Computed values

When Cu2TlGaSe4 in I-42m, no. 121 is calculated with MACE-MPA-0+D3(BJ) (machine-learned potential), the minimum optical phonon frequency ω_min at the Γ point (imaginary modes negative) is 41.26 cm⁻¹. When RbCdClBr2 in P21/m, no. 11 (under biaxial strain of +0.75% in the (001) plane) is calculated with HSE06, the theoretical VBM–CBM gap is 4.26 eV. We ran HSE06 on Hf4RhZn in P4/mmm, no. 123 and found that its mean atomic volume is 19.3 Å³/atom. When Mg3CuGa2Al3 in P-62m is calculated with vdW-DF3-opt1, the enthalpy of formation is -0.18 eV/atom. When VMnAl2 in F-43m, no. 216 (uniaxial strain ε = -3% along [110]) is calculated with r2SCAN (remark: without LO-TO splitting), the highest-frequency Γ mode without LO–TO splitting is 440 cm⁻¹. When MgTiO3 (R-3) is measured, the bulk modulus is 161 GPa (single crystal, high-pressure single-crystal X-ray diffraction). When geikielite (magnesium titanate) is calculated with r2SCAN, the bulk modulus K is 183 GPa. We ran BEEF-vdW on CuAgHgSnS4 in I-4, no. 82 (remark: without LO-TO splitting) and found that its highest-frequency Γ mode without LO–TO splitting is 307 cm⁻¹. We ran r2SCAN on LaO2 in C2/m, no. 12 and found that its theoretical direct band gap is 4.144 eV. We ran PBEsol on Heusler HfPd2Sn in Fm-3m and found that its mean atomic volume is 17.3 Å³/atom. We ran PET-MAD-S 1.6+D3(BJ) (machine-learned potential) on Hf2PtS5Se in P3m1, no. 156 (uniaxial strain ε = -1% along [1-100]) and found that its mean atomic volume is 21.2 Å³/atom. When InGa5P3As3 in P3m1, no. 156 is calculated with r2SCAN (remark: without LO-TO splitting), the highest-frequency Γ mode without LO–TO splitting is 371 cm⁻¹. Experimentally, LaNbO4 (C2/c) has a volume of 13.85 Å³/atom (diffraction). We ran PBEsol on m-lanthanum niobate and found that its mean atomic volume is 13.5 Å³/atom. When L12 VIr3 is calculated with PBEsol+DMFT, the maximum long-time d-shell magnetic moment in the paramagnetic phase is 0.147 μB, the instantaneous d-shell moment (maximum over sites) is 1.819 μB and the quasiparticle mass enhancement is 1.093. We ran PET-OMat-S (machine-learned potential) on YInGa2N4 in P3m1, no. 156 (remark: without LO-TO splitting) and found that its highest-frequency Γ mode without LO–TO splitting is 629 cm⁻¹. We ran HSE06 on In2SSe2 in C2/m, no. 12 and found that its theoretical direct band gap is 1.336 eV. We ran PBEsol on Na3VH6 in R-3, no. 148 and found that its density of states N(E) averaged over approximately EF ± 0.2 eV is 0.700 states/eV per atom, its spin polarisation near the Fermi level is 100 % and its max. atomic spin moment ms is 1.322 μB. When Nb4SiGeC2 in P-6m2, no. 187 is calculated with HSE06, the theoretical VBM–CBM gap is 0.00 eV. We ran PBEsol on GaAl4As4Sb in I-4m2, no. 119 and found that its theoretical VBM–CBM gap is 0.85 eV. We ran PBEsol on Sc2N in R-3m, no. 166 (remark: without LO-TO splitting) and found that its highest-frequency Γ mode without LO–TO splitting is 479 cm⁻¹. When LiCu3 in Pm-3m, no. 221 (+1.2% shear deformation between [110] and [001]) is calculated with vdW-DF2, the minimum optical phonon frequency ω_min at the Γ point (imaginary modes negative) is 130.3 cm⁻¹. We ran r2SCAN+D3(BJ)-ATM on Cd2Sb2O7 in Fd-3m and found that its mean atomic volume is 12.3 Å³/atom. We ran r2SCAN+D3(BJ) on SnGeSe4 in C2/m (+0.75% biaxial strain in the (100) plane) and found that its strain energy Es is 1.209 meV per atom and its half-trace of the in-plane stress tensor (compression negative) is 1.041 GPa. When NiCo2Si2 in P3m1, no. 156 is calculated with r2SCAN, the ab-plane electron-phonon resistivity at 300 K is 14.16 μΩ·cm, the c-axis electron-phonon resistivity at 300 K is 25.66 μΩ·cm, the λep is 0.267 and the electron MFP at 300 K is 6.981 nm. When W4Cu in I4/mmm, no. 139 is calculated with HSE06 (remark: doubtful: it includes the strain energy of another functional's geometry), the enthalpy of formation is 0.34 eV/atom.